HgIn (R-3m): theory against experiment

### Superconducting temperature
| source | value | notes |
|---|---|---|
| measured | 3.81 K | by an induced-current method |
| measured | 3.8 K | - |
| anisotropic Eliashberg theory in r2SCAN | 4.3 K | calculated |
| isotropic Eliashberg theory in r2SCAN | 4.2 K | calculated |

### Lattice constant a
| source | value | notes |
|---|---|---|
| measured | 3.576 Å | diffraction |
| measured | 3.572 Å | diffraction |
| measured | 3.592 Å | diffraction |
| GGA-PBE | 3.682 Å | calculated |
| GGA-PBEsol | 3.57 Å | calculated |

### Volume
| source | value | notes |
|---|---|---|
| measured | 24.12 Å³/atom | diffraction |
| PET-OMAD-S (machine-learned potential) | 24.53 Å³/atom | calculated |
| GGA-PBEsol | 24.41 Å³/atom | calculated |
| GGA-PBE | 27.21 Å³/atom | calculated |
| r²SCAN | 25.77 Å³/atom | calculated |
| r2SCAN+SOC | 25.23 Å³/atom | calculated |
| MS2 | 24.14 Å³/atom | calculated |
| MACE-MPA-0 (machine-learned potential) | 27.11 Å³/atom | calculated |
| r2SCAN+rVV10 | 24.85 Å³/atom | calculated |
| PET-OMat-S (machine-learned potential) | 26.97 Å³/atom | calculated |
| LDA | 23.66 Å³/atom | calculated |

### Lattice constant c
| source | value | notes |
|---|---|---|
| measured | 13.168 Å | diffraction |
| measured | 13.072 Å | X-ray diffraction |
| GGA-PBE | 13.96 Å | calculated |
| GGA-PBEsol | 13.25 Å | calculated |

### Band gap
| source | value | notes |
|---|---|---|
| measured | 0 eV | a metal, no gap |
| LDA+SOC | 0.00 eV | calculated |
| PBE+D3 | 0.00 eV | calculated |
| LDA (VWN) | 0.00 eV | calculated |
| PBE+D4 | 0.00 eV | calculated |
| GGA-PBEsol | 0.00 eV | calculated |
| MS2 | 0.00 eV | calculated |
| rSCAN | 0.00 eV | calculated |
| r2SCAN+SOC | 0.00 eV | calculated |
| r2SCAN+rVV10 | 0.00 eV | calculated |
| RPBE+D3 | 0.00 eV | calculated |
| r²SCAN | 0.00 eV | calculated |
| r2SCAN+D3(BJ) | 0.00 eV | calculated |
| LDA | 0.00 eV | calculated |
| GGA-PBE | 0.00 eV | calculated |